Computed values

DFT-PBEsol gives CuAlBi (space group P6_3mc, No. 186) a lowest optical phonon at the zone centre (negative if imaginary) of 28.48 cm⁻¹. rMS-RPBEl predicts that ordered Mg0.25Cd0.25Zn0.5S (space group I-42m, No. 121) (+1.5% uniaxial deformation along [110]) has a volume of 22 Å³/atom. DFT-PBEsol gives AgCd2InS4 (space group I-42m, No. 121) (-4.5% (001) biaxial strain) (remark: without LO-TO splitting) a highest zone-center phonon frequency of 319 cm-1. GAM predicts that Na2CsNbO4 (space group I-42m, No. 121) has a static dielectric constant of 7. MACE-MPA-0 (machine-learned potential) gives PtNi3Si2 (space group P4mm, No. 99) a volume of 12 Å³/atom. r2SCANh predicts that HgZn5Te6 (space group C222, No. 21) has a calculated smallest direct gap of 1.796 eV. DFT-r2SCAN predicts that LaPdMgGa2 (space group F222, No. 22) has a volume of 21 Å³/atom. HSE06+D3(BJ) predicts that Se (space group C2/m, No. 12) (under 4 GPa) has a lowest optical phonon at the zone centre (negative if imaginary) of -110.7 cm⁻¹. TM gives Ga6AlAs7 (space group I-4m2, No. 119) a calculated smallest direct gap of 0.973 eV. DFT-r2SCAN gives GaAlS2Se (space group Cm, No. 8) (-1.2% uniaxial deformation along [010]) a longest distance from S to its first shell of neighbours of 2.330 Å and a mean transverse strain of 0.241 %. DFT-HSE06 predicts that WSe3 (space group Imma, No. 74) has a density of states within about 0.4 eV of the Fermi level of 0.431 states/eV per atom and a highest zone-centre vibration of the computed cell of 300.6 cm⁻¹. DFT-HSE06 gives Nb4PdAg (space group Cmmm, No. 65) (constrained to the Zr4PdAg lattice) (remark: without LO-TO splitting) a highest zone-center phonon frequency of 144 cm-1. DFT-HSE06 predicts that PdSb2 (space group Pnnm, No. 58) (-2.4% uniaxial deformation along [010]) has a calculated band gap of 0.0 eV. Experimentally, unstrained PdSb2 (Pa-3) has a band gap of 0 eV (a metal, no gap). DFT-PBEsol predicts that Cs2SiAsP (space group Ima2, No. 46) has a bulk modulus of 18 GPa. DFT-PBEsol predicts that In3BSbAs3 (space group R3m, No. 160) has a bulk modulus of 61 GPa. DFT-HSE06 predicts that ordered In0.5Ga0.5N (space group R-3m, No. 166) (constrained to the ScGaN2 lattice) has a calculated smallest direct gap of 2.202 eV. When In0.5Ga0.5N (alloy, wurtzite, P63mc) is measured, the band gap is 1.75 eV (film, 295 K, optical absorption). DFT-PBEsol gives CsCl-type KH (space group Pm-3m, No. 221) (-2.4% (001) biaxial strain) a static dielectric constant of 9. DFT-r2SCAN gives LaOsGe3 (space group I4mm, No. 107) a phonon-limited resistivity at 300 K of 33 μΩ cm. DFT-PBEsol gives AlPO4 (space group I-4, No. 82) (remark: doubtful) a thermal expansion coefficient across the c axis at 300 K of 36.48 10⁻⁶/K and a thermal expansion coefficient along the c axis at 300 K of -28.44 10⁻⁶/K. In experiments on AlPO4 (P3121), the linear thermal expansion coefficient is 15.9 10⁻⁶/K (in the basal plane, 298 K, lattice parameters against temperature) and the linear thermal expansion coefficient is 9.7 10⁻⁶/K (along c, 298 K, lattice parameters against temperature). DFT-r2SCAN gives ordered Cs0.25K0.25Rb0.5LiTe (space group I4mm, No. 107) (-1.5% (001) biaxial strain) a lattice constant a of 6.905 Å, a lattice constant c of 16.28 Å, a density of 3.771 g/cm³, a mean distance to the nearest neighbour of 3.121 Å, a shortest distance from Cs to its first shell of neighbours of 3.731 Å and a longest distance from Cs to its first shell of neighbours of 3.796 Å. r2SCAN+rVV10 predicts that CsRb2InBr3Cl (space group Pm, No. 6) has an energy of mixing from CsRb2InBr4 and CsRb2InCl4 in the P2/m structure of 5.054 meV/atom. B1WC predicts that Ca2ZnO3 (space group Cc, No. 9) has a calculated band gap of 3.9 eV. DFT-r2SCAN gives AuGeAs2 (space group C2/m, No. 12) (under 5 GPa) (remark: without LO-TO splitting) a highest zone-center phonon frequency of 249 cm-1. DFT-HSE06 predicts that TiVSi (space group P4/nmm) has a volume of 14 Å³/atom. MGGAC predicts that PdAuIn2 (space group P4/mmm, No. 123) (constrained to the PdNiIn2 lattice) has a density of states within about 0.2 eV of the Fermi level of 0.219 states/eV per atom and a mean Fermi velocity of 12.46 10⁵ m/s. r2SCAN+rVV10 gives Cu2CdSiSSe3 (space group Cm, No. 8) (-1.6% uniaxial deformation along [100]) an energy relative to the unstrained cell of 1.279 meV/atom and a uniaxial stress, positive in tension of -1.206 GPa. DFT-r2SCAN gives AuAg2In (space group I-4m2, No. 119) a lattice constant a of 4.264 Å, a lattice constant c of 8.070 Å, a density of 11.94 g/cm³ and a mean distance to the nearest neighbour of 2.935 Å. PET-MAD-S 1.6+D3(BJ) (machine-learned potential) gives FrKCl2 (space group R-3m, No. 166) a formation energy of -2.2 eV/atom. DFT-HSE06 predicts that CdSiBr6 (space group R-3, No. 148) has a mean electron effective mass of 0.35 m_e. DFT (LDA) predicts that NbCu5 (space group F-43m) has a formation energy of 0.1 eV/atom. DFT-PBEsol gives Cs2Sr2BiAs (space group P4mm, No. 99) (remark: without LO-TO splitting) a highest zone-center phonon frequency of 141 cm-1. DFT-PBEsol predicts that Ta2SiP3 (space group P-4m2, No. 115) has a resistivity times mean free path, ρλ (in the basal plane) of 17.34 10⁻¹⁶ Ω m², a resistivity times mean free path, ρλ (along c) of 43.44 10⁻¹⁶ Ω m², a Poisson's ratio (Hill average) of 0.273, a longitudinal speed of sound in a polycrystal of 5.902 km/s, a transverse speed of sound in a polycrystal of 3.297 km/s and an elastic Debye temperature of 446.3 K.